DFT results

Q: What does PET-OMAD-S (machine-learned potential) give for AgKTe [P-6m2]?
A: The V/N is 31.5 A^3/atom.

Q: What does r2SCAN meta-GGA give for hexagonal LiO (uniaxially strained by -1.5% along [11-20])?
A: The V/N is 7.8 A^3/atom.
In experiments on unstrained LiO (P63/mmc), the volume is 8.47 Å³/atom (diffraction).

Task: estimate the MACE-MPA-0 (machine-learned potential) result for RhTa3 [Pm-3n].
Answer: V/N 16.9 A^3/atom

Task: estimate the TM result for BiNaO6Ti2 [R3].
Answer: V/N 11.7 A^3/atom

Q: What does GGA-PBEsol give for Ac3LuO4Se2 [Cm]?
A: The V/N is 20.8 A^3/atom.

Q: What does MACE-MPA-0 (machine-learned potential) give for BaLi2S2 [I4/mmm]?
A: The V/N is 20.7 A^3/atom.

Task: estimate the rev-vdW-DF2 result for hexagonal Pd2Ge [P-62m] (-2% biaxial strain in the (0001) plane).
Answer: V/N 15.0 A^3/atom

Q: What does HSE06 hybrid DFT give for ordered BeS0.2Te0.8 [Imm2]?
A: The V/N is 20.5 A^3/atom.